First-principles data

Crystal  Symmetry  Case  experiment  Functional  Remark  Result
orthorhombic MoO3  P2_12_12_1  -  MoO3 (Pnma): volume = 12.69 Å³/atom (diffraction)  r2SCAN meta-GGA  -  volume 14.2 Å³/atom
CaLaAlHfO6  P21  -  -  an estimate of Ce³⁺'s light (r2SCAN+U ΔSCF and a learned potential's force constants, scaled to measurement)  -  estimated energy of Ce³⁺'s 5d-4f emission 3.78 eV
tetragonal K2LaSb3O10  I4_1/amd  -  -  r2SCAN meta-GGA  -  shear modulus 89 GPa; Young's modulus 218 GPa
LaTiGe3  P63/mmc  -  -  r2SCAN meta-GGA  -  net magnetic moment 0.00 μB/atom
hexagonal BaTiO3  P6_3/mmc  (11-23) surface plane  -  r2SCAN meta-GGA  -  surface energy 1.03 J/m2
orthorhombic Mg3CdV2F12  Cmm2  (010) surface plane  -  r2SCAN+U  -  surface energy 0.74 J/m2
rhombohedral CuSc7O12  R3  -  -  r2SCAN meta-GGA  -  density 4.15 g/cm³; energy above competing phases 71 meV/atom; cohesive energy 6.69 eV/atom
monoclinic Cs3BiO  Cm  -  -  r2SCAN+rVV10  -  net magnetic moment 0.00 μB/atom
AlTi3O8  Pmmn  -  -  HSE06 hybrid DFT  -  calculated least direct gap 1.54 eV; density 3.75 g/cm³; energy above competing phases 132 meV/atom
IrPt3Ge4  P21/m  slab: large  -  RPBE  +0.21 eV on another face  adsorption energy of H less that of S by RPBE 0.48 eV
hexagonal KAlSi  P6_3/mmc  -  -  r2SCAN meta-GGA  -  bulk modulus 36 GPa
rhombohedral NiPt2  R-3m  -  -  r2SCAN meta-GGA  -  density 17.55 g/cm³; energy above competing phases 40 meV/atom; cohesive energy 5.43 eV/atom; states at Fermi level 0.64 per eV per atom
cubic Sc3MgAs4  Pm-3m  (100) surface plane, slab: large  -  RPBE  -  adsorption energy of O by RPBE -0.39 eV
rhombohedral Ti14W4B4C17  R-3m  -  -  r2SCAN meta-GGA  -  density 7.14 g/cm³; energy above competing phases 85 meV/atom; cohesive energy 7.20 eV/atom; states at Fermi level 0.13 per eV per atom
monoclinic TiO2  C2/m  -  TiO2 (P42/mnm): volume = 10.39 Å³/atom (diffraction)  r2SCAN meta-GGA  -  volume 11.9 Å³/atom
K16O7(O2)  I4/mmm  -  -  r2SCAN meta-GGA  -  volume 21.5 Å³/atom
orthorhombic TiNbB2  Cmcm  -  -  r2SCAN meta-GGA  -  volume 11.0 Å³/atom
orthorhombic CuGeAsTe  Pmn2_1  -  -  r2SCAN meta-GGA  -  net magnetic moment 0.00 μB/atom
rhombohedral Ag2SiTeO6  R3  (2-1-13) surface plane  -  r2SCAN+rVV10  -  surface energy 1.03 J/m2
hexagonal Mn3Fe3BP2  P-62m  -  -  r2SCAN meta-GGA  -  formation energy -0.45 eV/atom
trigonal Ca3Mg2Cu2As4  P-3m1  -  -  r2SCAN meta-GGA  -  density 4.23 g/cm³; energy above competing phases 10 meV/atom; cohesive energy 3.65 eV/atom
B2 HfNi  -  -  -  r2SCAN meta-GGA  -  volume 15.7 Å³/atom
monoclinic ScIrO4  P2_1/c  (210) surface plane  -  r2SCAN meta-GGA  -  surface energy 1.44 J/m2
rhombohedral Sr3Al(BO3)3  R-3  -  -  an optimally tuned hybrid with spin-orbit coupling  -  calculated band gap 8.46 eV